beta-Zn2P2O7 [C2/m] by HSE06 hybrid DFT -> calculated E_gap 5.94 eV
Sc3SbTe3 [Pmmm, #47] by r2SCAN meta-GGA -> mean atomic volume 28.7 Å3/atom
FeGe [C2/m] by r2SCAN meta-GGA -> B_0 110 GPa; vs lab value: FeGe (cubic B20, P213): bulk modulus = 135 GPa (230 K, high-pressure synchrotron powder diffraction)
Nb7S8 [P3m1, #156] by derived from the RPA on formation and cohesion (on r2SCAN's orbitals) -> mass-specific heat of formation −ΔH_f/m from the RPA 1.833 kJ/g
Cd2Pb2Sb3P [C2], (100) surface by r2SCAN+rVV10 -> valence band maximum below the vacuum level 4.59 eV
WMoO4 [Cmmm] by r2SCAN+U -> calculated E_gap 0.43 eV
(100) BaOCNI surface [Pnma, #62] by r2SCAN meta-GGA -> valence band maximum below the vacuum level 6.09 eV
CaSb2F8 [C2, #5] by HSE06 hybrid DFT -> calculated min. direct gap 6.19 eV
(001) SnMgAg2S4 surface [P-42m, #111] by r2SCAN meta-GGA -> valence band maximum below the vacuum level 5.52 eV
Ta2Ba2O7 [Cmcm, #63] by r2SCAN meta-GGA -> mean atomic volume 14.8 Å3/atom
NaBeAs [P63/mmc] by r2SCAN+rVV10 -> formation enthalpy -0.53 eV atom⁻¹
MnNi7 [Fm-3m] by r2SCAN meta-GGA -> mean atomic volume 10.8 Å3/atom
Sc2Te3 [Immm] by r2SCAN+rVV10 -> D_calc 5.24 g/cc, cohesive energy 4.59 eV atom⁻¹; vs lab value: Sc2Te3 (hexagonal): density = 5.29 g/cm³ (298 K); Sc2Te3 (phase not stated): cohesive energy = 4.38 eV per atom (heats of formation)
Ra8Y4CuW3O24 [I4/mmm] by r2SCAN+U+rVV10 -> formation enthalpy -3.05 eV atom⁻¹
Fe3Lu2O7 [P6_3/mmc, #194] by HSE06 hybrid DFT -> calculated E_gap 0.54 eV
ScDySb [P4/nmm, #129] by r2SCAN meta-GGA -> B_0 75 GPa
Rb4OBr2 [I4/mmm, #139] by r2SCAN meta-GGA -> electronic part of the relative permittivity at the r²SCAN level 2.60
GaBa2PS5 [Pnma, #62], no spin by r2SCAN+rVV10 -> shear modulus 17.8 GPa, modulus of elasticity in tension 45 GPa
TaTiTe4 [P-3m1, #164] by r2SCAN+rVV10 -> lowest plasma frequency ω_p along any direction 1.33 eV, max. eigenvalue of the ω_p tensor 3.94 eV, ω_p,a 3.94 eV, ω_p,b 3.94 eV, c-axis plasma energy ħω_p 1.33 eV, root-mean-square band velocity at E_F 4.31 10⁵ m/s
Al7Ca2 [C2/m, #12] by r2SCAN meta-GGA -> B_0 60 GPa
hexagonal molybdenum ditelluride by r2SCAN+rVV10 -> mean atomic volume 25.7 Å3/atom; vs lab value: volume = 24.96 Å³/atom (diffraction)
(301) Bi13O20 surface [I23, #197] by r2SCAN meta-GGA -> specific surface energy 0.49 J m⁻²
BaNi2Zn9 [I41/amd], (110) surface, another cut, no spin by r2SCAN meta-GGA -> specific surface energy 1.04 J m⁻²
Al2SiSe [I-42d], (110) surface by r2SCAN+rVV10 -> valence band maximum below the vacuum level 5.31 eV